Simulation summary

When a freestanding sheet of MoWO₆ is calculated with LDA (remark: doubtful), the lattice constant a is 3.720 Å, the lattice constant b is 3.739 Å and the mean distance to the nearest neighbour is 1.795 Å.
We ran LDA on CuCo₃WTa (No. 160) (+1% (0001) biaxial strain) and found that its lattice constant a is 4.734 Å, its lattice constant c is 11.15 Å, its density is 13.94 g/cm³, its mean distance to the nearest neighbour is 2.428 Å, its shortest distance from Cu to its first shell of neighbours is 2.302 Å and its longest distance from Cu to its first shell of neighbours is 2.310 Å.
As measured, LiGaO2 (orthorhombic wurtzite-like, Pna21) has a = 5.402, b = 6.372, c = 5.007 Å (300 K, Pna21 setting, on the paper's own axes). As measured, unstrained LiGaO2 (orthorhombic, point group mm2, Pna21) has a density of 4.187 g/cm³ (single crystal). When LiGaO2 (Pna21) (+1% biaxial strain in the (010) plane) is calculated with PBE, the lattice constant a is 5.517 Å, the lattice constant b is 6.386 Å, the lattice constant c is 5.137 Å, the density is 3.988 g/cm³, the mean distance to the nearest neighbour is 1.904 Å and the shortest distance from Li to its first shell of neighbours is 1.989 Å.
We ran r2SCAN on TaTiGe₂Si₂ (No. 5) and found that its lattice constant a is 4.897 Å, its lattice constant b is 8.492 Å, its lattice constant c is 4.981 Å, its density is 7.905 g/cm³, its mean distance to the nearest neighbour is 2.575 Å and its β of the conventional cell is 119.2 °.